Simulation summary

Task: estimate the r2SCAN meta-GGA result for the (1 0 0) surface of Ag3AsSe4 in Pmn21 (15.9-Å-thick slab).
Answer: surface energy σ 0.28 J m-2

Task: estimate the TASK result for Au3RbSi in R3m (remark: doubtful: the gap is so narrow that the bands may be inverted).
Answer: electron band mass 0.11 m₀

Task: estimate the optB88-vdW result for Sn4Zr5 in P63/mcm.
Answer: density of electronic states g(E) within roughly 0.4 eV on either side of the Fermi level 0.621 states/eV per atom

Task: estimate the HISS result for LaSbO4 in C2/c.
Answer: calculated largest energy gap near the Fermi level 4.962 eV and calculated E_LUMO − E_HOMO 4.962 eV

Q: What does DFT (PBEsol) give for the (1 1 0) surface of Au2Zr in I4/mmm (5.0-Å-thick slab)?
A: The surface energy σ is 1.29 J m-2.

Q: What does PET-OMat-S (machine-learned potential) give for the (0 0 1) surface of Al2Zn3Pd2 in C2/m (12.6-Å-thick slab)?
A: The surface energy σ is 1.39 J m-2.

Q: What does DFT-LDA give for the (101) surface of Zr4AuAs in P4/mcc (6.3 Å film)?
A: The work function φ is 3.36 eV.

Task: estimate the r2SCAN meta-GGA result for a Ru_In center in hexagonal InYO3 in P63cm (1/6 substitution) (remark: doubtful).
Answer: calculated largest energy gap near the Fermi level 0.849 eV
Experiment gives undoped InYO3 (P63cm) a band gap of 3.8 eV (powder, diffuse reflectance edge).

Task: estimate the DFT (PBEsol) result for AuMg7C12 in P1 (middle pair) (remark: doubtful: the cell isn't fully relaxed).
Answer: pair interaction energy E_int (negative values indicate attraction) -0.560 eV

Task: estimate the r²SCAN+SOC result for an Al_Zn center (7-fold site) in Zn6La2Ge3 in P-62m (1/18 substitution) (remark: doubtful: it includes the strain energy of another functional's geometry).
Answer: energy of substitution 0.28 eV

Q: What does rVV10 give for SeO2 in Pmc21?
A: The cell parameter a is 5.201 Å, the cell parameter along the b axis is 4.557 Å and the c-axis length is 7.422 Å.

Q: What does HSE06 hybrid DFT give for the (11-20) surface of ordered YAs0.5Sb0.5 in P63/mmc (4.2-Å-thick slab)?
A: The calculated E_g (direct) is 1.472 eV.

Task: estimate the SCAN+rVV10 result for the (11-20) surface of SnSrTeO6 in P312 (8.0-Å-thick slab).
Answer: IP 7.09 eV

Task: estimate the HSE06 hybrid DFT result for a V_Si^{×} center (next to 4 Mo, 5 Si and 1 W) in MoWTaSi6 in I4mm (36-site supercell).
Answer: density of electronic states g(E) within roughly 0.4 eV on either side of the Fermi level 0.253 states/eV per atom

Task: estimate the DFT (PBEsol) result for the (001) surface of ScPtGe in Pnma (3.7 Å film).
Answer: surface energy σ 1.65 J m-2

Q: What does HSE06 hybrid DFT give for Cd substituting for Cu in CaCuO2 in P4/mmm (6.25% Cd)?
A: The density of electronic states g(E) within roughly 0.4 eV on either side of the Fermi level is 0.127 states/eV per atom.

Task: estimate the GAM result for a Ga_Sn center (next to 2 Si and 2 Sn) in Sn2GeSi11 in P1 (1/4 substitution).
Answer: density of electronic states g(E) within roughly 0.4 eV on either side of the Fermi level 0.037 states/eV per atom

Q: What does DFT (PBEsol) give for CuScMg2 in I4/mmm?
A: The formation energy per atom is -0.13 eV/atom.

Q: What does DFT (PBEsol) give for Hf4CoBi2 in I4/mcm?
A: The elastic constant C33 is 201.4 GPa, the elastic constant C44 is 52.30 GPa, the isotropic Poisson ratio (VRH) is 0.247, the longitudinal sound velocity v_l (polycrystalline) is 3.591 km s⁻¹, the shear sound speed (polycrystalline) is 2.081 km s⁻¹ and the elastic-constant Debye temperature T_D is 246.4 K.

Task: estimate the MACE-MPA-0 (machine-learned potential) result for PtCo2 in I4/mmm.
Answer: volume 12.7 Å3/atom

Q: What does r2SCAN meta-GGA give for a Co_Fe center in FeSc3Si3 in C2/m (1/6 substitution)?
A: The cell parameter a is 9.858 Å, the cell parameter along the b axis is 3.962 Å, the c-axis length is 12.77 Å, the average bond length at the dopant site (4 nearest neighbors) is 2.289 Å and the relative change in volume per atom is -0.090 %.

Task: estimate the HSE06 hybrid DFT result for a Ru_Mo center in MoTi4C4N in R-3m (1/4 substitution) (remark: doubtful: the cell isn't fully relaxed).
Answer: energy of substitution 1.39 eV

Task: estimate the r²SCAN+D3(BJ) result for Pt2HfO6 in P-31m.
Answer: electron band mass 0.79 m₀

Q: What does mBEEF give for the (001) surface of pyrite PdN2 in Pa-3 (4.8 Å film)?
A: The calculated E_g (direct) is 0.160 eV.